## CrNb$_2$Ta$_2$N$_5$ (P-6m2)
LAK results
remark: doubtful: it includes the strain energy of another functional's geometry
formation energy: -1.01 eV per atom

## Mo$_3$NbSc$_2$ (R-3m)
HSE06 hybrid DFT results
lowest optical phonon at the zone centre (negative if imaginary): 138.3 cm⁻¹

## L10 PdMn (P4/mmm)
r2SCAN meta-GGA results
volume: 14.9 Å³ per atom
lab value: volume 14.84 Å³/atom (diffraction)

## MoNbTi$_2$Se$_8$ (Cm)
HISS results
magnetic moment: 0.25 μB per atom

## AlSCl (R3m), uniaxially strained by -0.8% along [11-20]
PET-OMAD-S+D3(BJ) (machine-learned potential) results
energy relative to the unstrained cell: 0.315 meV/atom
uniaxial stress, positive in tension: -0.618 GPa

## CrCoF$_6$ (R-3)
SOGGA11 results
formation energy: -2.01 eV per atom

## Co$_3$B$_2$ (Imma), using the Ir$_3$B$_2$ cell parameters
DFT (PBEsol) results
theoretical band gap: 0.00 eV

## Cd$_2$Ge$_3$ (C2/m)
PET-OMat-S (machine-learned potential) results
formation energy: 0.23 eV per atom

## Y2Ni4AlGe3 (P-4m2)
r2SCAN meta-GGA results
formation energy: -0.74 eV per atom

## gamma-Si$_3$N$_4$
revTPSS results
theoretical band gap: 3.39 eV
lab value: band gap 4.8 eV (c (cubic))

## TiSrB$_4$ (P6/mmm)
RPA@r2SCAN results
formation energy: -0.45 eV per atom

## InAsS$_4$ (I-4)
r2SCAN meta-GGA results
elastic Debye temperature: 202.3 K

## Cu$_6$LaAs$_2$ (P4/mmm)
SevenNet-0 (machine-learned potential) results
volume: 15.8 Å³ per atom

## Cu$_2$Ni$_9$Fe (P4/mmm), uniaxially strained by +2.4% along [001]
mTASK results
density of states within about 0.4 eV of the Fermi level: 0.869 states/eV per atom
spin polarisation near the Fermi level: -69.29 %
largest spin moment on one atom: 3.324 μB

## ZnLuCsF$_6$ (P312)
PET-MAD-S 1.6+D3(BJ) (machine-learned potential) results
volume: 19.3 Å³ per atom

## C$_{10}$H$_{24}$N$_2$NiO$_6$ (C2), pressure: 2 GPa
SCAN results
largest spin moment on one atom: 1.676 μB

## FeCo$_2$Si (Fm-3m)
DFT-LDA results
density of states within about 0.2 eV of the Fermi level: 1.416 states/eV per atom
mean Fermi velocity: 1.912 10⁵ m/s
spin polarisation near the Fermi level: -71.26 %
shear modulus (Hill average): 46.31 GPa
Young's modulus (Hill average): 131.0 GPa
elastic constant C11: 257.9 GPa

## NiTaHf$_2$Si$_4$ (Pmm2)
RPA@r2SCAN results
formation energy: -0.27 eV per atom

## VTb$_3$B$_5$C$_2$ (Cmcm)
DFT (PBE) results
lattice constant a: 3.545 Å
lattice constant b: 15.30 Å
lattice constant c: 9.271 Å

## PdPtMn$_2$ (Pmmm)
DFT (PBEsol) results
remark: not the ground state
theoretical band gap: 0.00 eV

## AgPt$_2$Mg$_4$ (R-3m)
rev-vdW-DF2 results
density of states within about 0.2 eV of the Fermi level: 0.351 states/eV per atom

## Zn$_3$Pd$_2$ (P-3m1)
DFT-LDA results
density of states within about 0.2 eV of the Fermi level: 0.357 states/eV per atom

## NbSn$_2$S$_6$, 2D form
MACE-MPA-0 (machine-learned potential) results
remark: without LO-TO splitting
highest zone-center phonon: 310 cm⁻¹

## AuGeSb (F-43m)
DFT-LDA results
reflectance at 589 nm: 64.40 %
refractive index at 589 nm: 3.034
extinction coefficient at 589 nm: 4.221
refractive index at 193 nm: 0.814
extinction coefficient at 193 nm: 2.255

## In$_2$BSbAs$_2$ (Imm2)
HSE06 hybrid DFT results
theoretical band gap: 0.00 eV

## C$_8$H$_7$SbTe$_2$ (P2$_1$), -1.5% (001) biaxial strain, out-of-plane dimension fixed
HSE06+D3(BJ) results
theoretical band gap: 0.99 eV

## Sc2PdSi2 (C2/m), +1.2% uniaxial strain along [001]
MS0 results
remark: doubtful: the average over energy may be far from the value at the Fermi level itself, and can even change the other way
density of states within about 0.2 eV of the Fermi level: 0.665 states/eV per atom

## InRuSe$_4$ (P2$_1$/c)
r2SCAN meta-GGA results
volume: 22.0 Å³ per atom

## Cu$_2$ZnSiTe$_3$S (Pc)
HSE06 hybrid DFT results
onset of strong absorption (10 per μm): 2.673 eV
reflectance at 589 nm: 28.76 %
refractive index at 589 nm: 3.293
extinction coefficient at 589 nm: 0.243
refractive index at 193 nm: 2.108
extinction coefficient at 193 nm: 2.255

## Mo$_3$V (Fm-3m), pressure: 7.5 GPa
r2SCAN meta-GGA results
density of states within about 0.2 eV of the Fermi level: 0.501 states/eV per atom
mean Fermi velocity: 6.866 10⁵ m/s

## MnGaAl2 (I4/mmm)
DFT (PBEsol) results
volume: 13.8 Å³ per atom

## RbLiTeBr4Cl2 (C2)
r2SCAN meta-GGA results
lowest optical phonon at the zone centre (negative if imaginary): 30.55 cm⁻¹